C6H6BrCdNO3 (P-1): theory against experiment

Volume
- calculated, r²SCAN+rVV10: 11.79 Å³/atom
- measured: 12.29 Å³/atom (296 K, diffraction)